With revTPSS, we obtain for Fe₆GaGe (No. 187) a mean density of states in a window of roughly ±0.2 eV centred on EF of 0.578 states/eV per atom, a spin polarization ratio near the Fermi energy of -26.30 % and a maximum atom-resolved spin moment of 2.279 μB.
Calculations on TiSn₃SSe₇ (No. 6) ((001) biaxial strain, ε = -1.6%) with rev-vdW-DF2 yield a cell volume per atom of 24.6 A^3/atom.
With DFT (PBEsol), we obtain for Sc3PSe2 (C2/c) an E_form of -1.70 eV atom⁻¹.
Calculations on CoCu (No. 156) (2 GPa) with LAK yield a mean density of states in a window of roughly ±0.2 eV centred on EF of 0.423 states/eV per atom, an average Fermi velocity of 6.075 10⁵ m/s, a spin polarization ratio near the Fermi energy of -38.84 % and a maximum atom-resolved spin moment of 1.866 μB.
With HSE06@PBE, we obtain for Ge₆SSe₂Te₃ (No. 12) a theoretical Eg (direct) of 0.549 eV.
With r2SCAN-L, we obtain for cubic TiS2 (Fd-3m) a cell volume per atom of 19.5 A^3/atom. In experiments on TiS2 (C2/m), the volume is 39.12 Å³/atom (diffraction).
With BLYP, we obtain for BaSr₂SnO (No. 123) an E_form of -1.64 eV atom⁻¹.
Calculations on Cs₂LiRhF₆ (No. 225) with HSE06 hybrid DFT yield a theoretical electronic band gap of 4.37 eV.
Calculations on SrAu₄As₄ (No. 87) with r2SCAN meta-GGA yield a cell volume per atom of 23.1 A^3/atom.
Calculations on Fe2AsTe (P63/mmc) with DFT (PBEsol) yield a cell volume per atom of 15.0 A^3/atom.
With DD-RSH-CAM, we obtain for Sc₂SeO₅ (No. 39) a theoretical Eg (direct) of 6.231 eV.
Calculations on MgTe (No. 136) (uniaxial strain ε = -0.5% along [100]) with PET-OMat-S (machine-learned potential) yield a cell volume per atom of 36.1 A^3/atom. Experimentally, unstrained MgTe (P63mc) has a volume of 32.42 Å³/atom (diffraction).